DFT results

1. NbMo3S2Se6 (P3m1): r2SCAN+D3(BJ) lowest optical phonon at the zone centre (negative if imaginary) 17.00 cm⁻¹
2. MgScAlO₄ (Imma, orthorhombic): DFT-PBEsol lowest optical phonon at the zone centre (negative if imaginary) 150.2 cm⁻¹
3. chalcopyrite AuInTe₂: DFT-r2SCAN density 7.054 g/cm³, mean distance to the nearest neighbour 2.766 Å, lattice constant a 6.441 Å, lattice constant c 12.87 Å, mean distance from the Au site to its 4 nearest neighbours 2.742 Å
4. BeCdGe₂Bi₄ (I4̄, tetragonal): SevenNet-0 (machine-learned potential) formation energy 0.24 eV/atom
5. ScInS₂ (R3̄m, rhombohedral): MACE-MPA-0+D3(BJ) (machine-learned potential) lowest optical phonon at the zone centre (negative if imaginary) 51.89 cm⁻¹
6. YSc₃O₆ (R3̄, rhombohedral): MACE-MPA-0 (machine-learned potential) volume 13.5 Å³/atom
7. LaHgSi (P63/mmc): DFT-HSE06 density of states within about 0.2 eV of the Fermi level 0.433 states/eV per atom, shear modulus (Hill average) 54.32 GPa, Young's modulus (Hill average) 132.8 GPa, elastic constant C11 173.7 GPa, elastic constant C12 59.52 GPa, elastic constant C13 39.70 GPa
8. α-SnS (Pnma, orthorhombic): DFT-r2SCAN lattice constant a 11.34 Å, lattice constant b 3.955 Å, lattice constant c 4.548 Å, density 4.910 g/cm³, mean distance to the nearest neighbour 2.638 Å, shortest distance from Sn to its first shell of neighbours 2.638 Å; vs observed: a = 11.2, b = 3.987, c = 4.334 Å (diffraction, on the paper's own axes), density = 5.08 g/cm³ (288 to 298 K)
9. Al₂Ga₂SbAs₃ (Pmm2, orthorhombic), -0.75% equibiaxial strain in (001): DD-RSH-CAM calculated smallest direct gap 1.442 eV
10. Ba₃Zr₂PbO₉ (P3̄m1, trigonal), -1.5% equibiaxial strain in (0001): DFT-r2SCAN lowest optical phonon at the zone centre (negative if imaginary) 76.03 cm⁻¹, mean electronic relative permittivity 4.603, long-wavelength refractive index (mean over directions) 2.146, birefringence (extraordinary less ordinary index) 0.017
11. Nb₄S₅Se₃ (P3m1, trigonal): EV93 density of states within about 0.4 eV of the Fermi level 0.726 states/eV per atom
12. VCo3 (Pm-3m): DFT-r2SCAN lattice constant a 3.476 Å, density 9.005 g/cm³, mean distance to the nearest neighbour 2.458 Å; vs observed: a = 3.564 Å (polycrystal, X-ray diffraction)
13. La₂Sc₂InN₅ (R3m, rhombohedral): vdW-DF2 volume 15.4 Å³/atom
14. post-perovskite CaSnO₃, uniaxial strain ε = -1% along [100]: BLYP calculated smallest direct gap 2.800 eV
15. NbNiGe (F-43m): DFT-HSE06 (remark: doubtful: it includes the strain energy of another functional's geometry) formation energy -0.34 eV/atom
16. Ga2In2As3Sb (Fmm2): MACE-MPA-0 (machine-learned potential) transverse speed of sound in a polycrystal 2.111 km/s, elastic Debye temperature 230.7 K
17. HfTiSi (I4/mmm, tetragonal): PET-MAD-S 1.6 (machine-learned potential) (remark: without LO-TO splitting) highest zone-center phonon frequency 346 cm-1
18. ZrSn₂O₆ (P3̄1m, trigonal), lattice parameters set to ZrGe₂O₆ values: G0W0+BSE binding energy of the lowest direct exciton 0.701 eV, energy of the lowest bright exciton 6.692 eV, refractive index at 589 nm with excitons 2.062
19. Si₅C₃Ge₂ (I4̄m2, tetragonal): r2SCAN-L density of states within about 0.2 eV of the Fermi level 0.152 states/eV per atom
20. Hf₃TaN₄ (Pmm2, orthorhombic), uniaxial strain ε = +0.75% along [100]: r2SCAN+D3(BJ)-ATM volume 11.3 Å³/atom
21. Zn₂C (P6₃/mmc, hexagonal): r2SCAN+SOC formation energy 0.89 eV/atom
22. PbSnTe₂ (R3m, rhombohedral), uniaxial strain ε = +2.4% along [11̄00]: CHGNet 0.3.0 (machine-learned potential) lowest optical phonon at the zone centre (negative if imaginary) 12.54 cm⁻¹
23. ScTi₂InC (P4/mmm, tetragonal): N12 formation energy -0.58 eV/atom
24. K₂CaHfS₄ (P2/m, monoclinic): BEEF-vdW transverse speed of sound in a polycrystal 2.849 km/s, elastic Debye temperature 320.2 K